Calculated properties

Sc5In3N8 (space group Pmm2), +0.8% uniaxial deformation along [010] / PET-OMat-S (machine-learned potential) / energy relative to the unstrained cell 0.526 meV/atom / uniaxial stress, positive in tension 1.736 GPa
TlRbH2 (space group P4/mmm) / PET-OMat-S (machine-learned potential) / volume 21.3 Å³ per atom
InAlSb2 (space group P3m1), +1.5% uniaxial strain along [11-20] / DFT-PBEsol (remark: without LO-TO splitting) / highest zone-center phonon 303 cm⁻¹
Zr2TiO6 (space group P-3m1) / DFT-r2SCAN / theoretical smallest direct gap 2.437 eV
CdSb (space group Pbca), -2% (010) biaxial strain / PET-OMAD-S (machine-learned potential) / volume 27.6 Å³ per atom; vs experimental value: unstrained CdSb (Pbca): volume = 28.46 Å³/atom (diffraction)
BiGaPAs (space group P3m1) / DFT-PBEsol (remark: without LO-TO splitting) / highest zone-center phonon 351 cm⁻¹
TiNbGa2 (space group Pmmm), -2.25% biaxial strain in the (001) plane / DFT-PBEsol (remark: doubtful) / mean in-plane stress, positive in tension -6.430 GPa
Hf2ZrNbO8 (space group P-4m2), +0.75% uniaxial deformation along [110] / DFT-r2SCAN (remark: doubtful: the average over energy may be far from the value at the Fermi level itself, and can even change the other way) / density of states within about 0.4 eV of the Fermi level 0.256 states/eV per atom
Ag3Pd3GaSb (space group R3m) / PET-OMat-S (machine-learned potential) (remark: without LO-TO splitting) / highest zone-center phonon 174 cm⁻¹
Ga2BP3 (space group P3m1) / DFT-PBEsol / hole mass (harmonic mean over directions) 0.240 m_e / shear modulus (Hill average) 65.46 GPa / Young's modulus (Hill average) 161.3 GPa / elastic constant C11 183.3 GPa / elastic constant C12 54.41 GPa
In6GaAlN8 (space group P3m1), +3% (0001) biaxial strain / DFT (LDA) / theoretical band gap 0.34 eV
2H-AgGaO2 (space group P63/mmc), -3.6% biaxial strain in the (0001) plane / PBE+D3(BJ) / theoretical smallest direct gap 1.558 eV; vs experimental value: unstrained AgGaO2 (β, cristobalite structure, Pna21): band gap = 2.18 eV
Zr4Co4BiSb3 (space group P-43m) / GW (G₀W₀@PBE) / theoretical band gap 1.21 eV
TiMoSTe3 (space group P3m1), -0.75% uniaxial deformation along [0001] / PBE+D2 / theoretical band gap 0.00 eV
HfTaGeO6 (space group Imm2) / DFT-r2SCAN / volume 10.2 Å³ per atom
TiO2 (space group P3121), +1% uniaxial strain along [11-20], other dimensions held / GFN1-xTB (tight binding) / theoretical band gap 3.12 eV; vs experimental value: unstrained TiO2 (phase not stated): band gap = 3.05 eV (above 800 K)
Ba2MnZn2F10 (space group C2/m) / PBE+U / formation energy -3.32 eV per atom
TiW4 (space group Fmmm), +0.8% (001) biaxial strain / DFT-PBE / density of states within about 0.2 eV of the Fermi level 0.688 states/eV per atom / energy relative to the unstrained cell 3.025 meV/atom / mean in-plane stress, positive in tension 3.515 GPa
IrPt7 (space group Cmmm), -1.5% biaxial strain parallel to (001), zero out-of-plane strain / DFT-r2SCAN / theoretical band gap 0.00 eV
Ge3Si3N8 (space group C2), +2.25% biaxial strain parallel to (010), zero out-of-plane strain / DFT-PBE / energy relative to the unstrained cell 14.86 meV/atom / mean in-plane stress, positive in tension 10.15 GPa
Ga2AlP3 (space group P3m1) / DFT-PBE / density 3.440 g/cm³ / mean distance to the nearest neighbour 2.381 Å / lattice constant a 3.883 Å / lattice constant c 19.17 Å / mean distance from the P site to its 4 nearest neighbours 2.384 Å
Lu2SiO5 (space group P21/c), -2.25% biaxial strain in the (001) plane / DFT-PBE / electron effective mass 0.53 electron masses
LaC2 (space group I4/mmm), in the YC2 lattice / DFT-PBEsol / density of states within about 0.2 eV of the Fermi level 0.260 states/eV per atom / mean Fermi velocity 8.718 10⁵ m/s
Sn (space group Imma), -4.5% biaxial strain in the (001) plane / DFT-r2SCAN / volume 26.3 Å³ per atom; vs experimental value: unstrained Sn (I41/amd): volume = 27.06 Å³/atom (298 K, diffraction)
HfPtSe4 (space group P2/m) / rVV10 / bulk modulus 38 GPa
Mo3WS8 (space group Imm2), -2% (010) biaxial strain / rev-vdW-DF2 / energy relative to the unstrained cell 13.33 meV/atom / mean in-plane stress, positive in tension -5.956 GPa
SiC (space group R-3m), +0.8% uniaxial deformation along [11-20] / MEAM (force field) (remark: without LO-TO splitting) / highest zone-center phonon 1509 cm⁻¹; vs experimental value: unstrained SiC (3-layer polytype, F-43m): highest zone-centre phonon = 795 cm⁻¹ (Raman)
CdHgSTe (space group P3m1) / PBE+D3(BJ) (remark: doubtful) / shear modulus (Hill average) 9.67 GPa / Young's modulus (Hill average) 27.06 GPa / elastic constant C11 57.50 GPa / elastic constant C12 41.36 GPa / elastic constant C13 32.56 GPa / elastic constant C33 78.81 GPa
SiGe (space group Pmma), -2.4% (100) biaxial strain / DFT-PBE / lowest optical phonon at the zone centre (negative if imaginary) 90.94 cm⁻¹
AgBaGaF6 (space group P312) / DFT-PBEsol / theoretical band gap 2.61 eV
YGaAlN3 (space group Cm), -1.5% uniaxial strain along [001] / PET-MAD-S 1.6+D3(BJ) (machine-learned potential) / energy relative to the unstrained cell 1.747 meV/atom / uniaxial stress, positive in tension -2.985 GPa
GeSi5N8 (space group Pm), -1% (001) biaxial strain / DFT-PBEsol / hole mass (harmonic mean over directions) 1.103 m_e / mean in-plane stress, positive in tension -4.503 GPa